With r²SCAN, we obtain for the (101) surface of MgH2 in I41/amd a surface energy of 0.5 J/m².
With r²SCAN, we obtain for CsScO2 in R3m (remark: without LO-TO splitting) a top optical phonon of 502 cm⁻¹.
With r²SCAN, we obtain for Na3Ca2TaO6 in Fddd a volume of 13 Å³ per atom. Measurements on it find a volume of 12.81 Å³/atom (298 K, diffraction).
Calculations on LiIn2Ga in P4/mmm with r²SCAN yield a net moment of 0.0 μB per atom.
Calculations on Zr2ReAg in P4/mmm with isotropic Eliashberg theory in PBEsol yield a superconducting temperature by isotropic Eliashberg theory of 3.5 K.
With RPBE against the same mixture, we obtain for Li5NdB16O28 in P1 (compare: mixture) an energy in RPBE above the mixture of its competing phases of 19 meV per atom.
With r²SCAN, we obtain for CaMgPH in P3m1 a net moment of 0.0 μB per atom.
Calculations on sodium monophosphide (NaP) in P2_12_12_1 with r²SCAN yield a volume of 21 Å³ per atom. In the lab, it shows a volume of 21.60 Å³/atom (diffraction).
Calculations on Ca3Zn6Ga5 in Immm with r²SCAN yield an energy of formation of -0.4 eV per atom.
Calculations on Lu3As2Te in P-3m1 with phonons alone in r²SCAN, at 300 K yield a mean free path of electrons at 300 K in r2SCAN of 15.7 nm.
With r²SCAN, we obtain for Li2AuGa2 in R-3m a volume of 15 Å³ per atom.
With r²SCAN+rVV10, we obtain for K2NaPO4 in I-4 an energy of formation of -2.4 eV per atom.
Calculations on Li2BC in R3m with r²SCAN+rVV10 yield a width of the clear window above the lowest plasmon of 0.37 eV, a width of the hyperbolic range of photon energy of 1.32 eV, a chroma C* of 68, a lightness L* of 82, a redness a* of -14 and a yellowness b* of 67.
With rev-vdW-DF2, we obtain for stannic chloride (SnCl4) in P-43m a computed band gap of 2.6 eV.
Calculations on K2Au3Tl in Pmma with LDA yield a density of 9.27 g/cm³ and a states at Fermi level of 0.11 per eV per atom.
With HSE, we obtain for monoclinic lanthanum tantalate a computed least direct gap of 5.17 eV.
Calculations on MnAl2 in I4/mmm (without spin polarization) with r²SCAN yield an energy of formation of -0.1 eV per atom.
Calculations on Ba2CaLaSb2 in Immm with r²SCAN+rVV10 yield a volume of 38 Å³ per atom.
Calculations on NiCoO2 in R-3m with HSE yield a net moment of 0.2 μB per atom.
With phonons alone in PBEsol, at 300 K, we obtain for MgIr2Al in Fm-3m a mean free path of electrons at 300 K of 47.4 nm.
With DD-r²SCANH with spin-orbit coupling, we obtain for NaSbBr2F2 in C2/c an excess of the least direct gap over the band gap by DD-r2SCANH of 0.06 eV.
With r²SCAN, we obtain for Li2ZnGa in F-43m a net moment of 0.0 μB per atom.
Calculations on RaBaPt in R3m with isotropic Eliashberg theory in r²SCAN yield a superconducting temperature by isotropic Eliashberg theory in r2SCAN of 0.0 K.
Calculations on MgSn2Br4Cl2 in C2/m with r²SCAN+rVV10 yield a volume of 30 Å³ per atom.